Simulation summary

(010) ordered TaGe0.5Si1.5 surface in Amm2, thickness t = 4.6 Å by PBEsol => N(E) within ~0.2 eV of E_F 0.595 states/eV per atom
(11-20) ordered Mg0.5Zn0.5O surface in R-3m, thickness t = 7.5 Å by PBEsol => nearest-neighbor distance averaged over all atoms 2.037 Å, separation of the film's two opposite outermost atomic planes 5.931 Å, minimum interatomic distance 1.993 Å
Ba3Zr2O7 in I4/mmm, neutral Zr vacancy, 24-atom cell by r2SCAN => total spin magnetic moment of the cell 4 Bohr magnetons, largest on-site spin moment 0.865 Bohr magnetons
(001) LiAg2 surface in P2/m, thickness t = 20.2 Å by LDA => WF 3.62 eV
Pt3TeS3Se2 in Cm, neutral S-on-Se antisite defect (S_Se) (site 1 of 2), 27-atom supercell, elemental reference states by PBE+D3(BJ) => ΔE_f -0.07 eV
(010) orthorhombic V2O5 surface in Pmmn, thickness t = 11.6 Å by PBE => ionisation energy 6.61 eV
Hf3TaWC5 in Imm2 by PET-MAD-S 1.6 (machine-learned potential) => bulk modulus B 255 GPa
β-Si3N4 in P63/m, (0001) surface, 7.3 Å film by HSE06 => calculated lowest direct bandgap 3.224 eV; vs expt.: bulk Si3N4 (cubic spinel, Fd-3m): band gap 4.8 eV (powder, soft X-ray absorption and emission spectroscopy)